1. KLaHf₂O₆ (Fm3̄m): AM05 (remark: doubtful) hole effective mass (harmonic mean over directions) 1.370 m₀
2. YNbO₄ (P4̄m2): PBE hole effective mass (harmonic mean over directions) 1.362 m₀
3. W₂PdNi (Pmmm): RPBE (remark: doubtful: it includes the strain energy of another functional's geometry) formation energy 0.13 eV per atom
4. 4H-PbI₂ (P6₃mc): GW (G0W0 from PBE) calculated energy gap 3.01 eV; vs experimental value: PbI2 (P63mc): band gap = 2.49 eV (nanostructure, 27 nm, 4 K, band-edge exciton photoluminescence peak wavelength)
5. HgZnSSe (P3m1): PBE (remark: doubtful) cell parameter along the c axis 20.64 angstrom
6. AlAg (C2/m): PBEsol density of states within about 0.2 eV of the Fermi energy 0.225 states/eV per atom
7. Hf₂ZrS₅Se (P3m1): PET-MAD-S 1.6 (machine-learned potential) (remark: doubtful: it includes the strain energy of another functional's geometry) formation energy -1.77 eV per atom
8. MnCl₂ (R3̄m), cell parameters taken from CoCl₂: LDA (remark: without LO-TO splitting) highest-frequency Γ mode without LO–TO splitting 311 cm⁻¹; vs experimental value: unstrained MnCl2 (R-3m): highest zone-centre phonon = 234.5 cm⁻¹ (298 K, A1g mode, Raman)
9. α-AlF₃: PET-OMat-S (machine-learned potential) average volume per atom 11.6 Å3/atom; vs experimental value: volume = 10.90 Å³/atom (diffraction)
10. WMo₂ReS₈ (Pmm2), +2.4% strain along the [010] axis, no transverse cell relaxation: GFN1-xTB (tight binding) (remark: doubtful: it relaxed to a cell whose proportions differ from the given one's by over 8%) calculated energy gap 0.00 eV
11. Co₂NiAg (P3m1), uniaxially strained by -1% along [0001]: PBEsol density of states within about 0.2 eV of the Fermi energy 1.081 states/eV per atom, spin polarisation near the Fermi level -69.38 %, largest local spin magnetic moment μ_spin 1.666 μ_B, strain-induced change in total energy 1.014 meV/atom, tension-positive uniaxial stress -2.612 GPa
12. B20 PtAl (P2₁3), external pressure of 12 GPa: rSCAN calculated energy gap 0.00 eV; vs experimental value: PtAl (cubic chiral B20 (FeSi type), P213) at ambient pressure: band gap = 0 eV (metallic, no gap)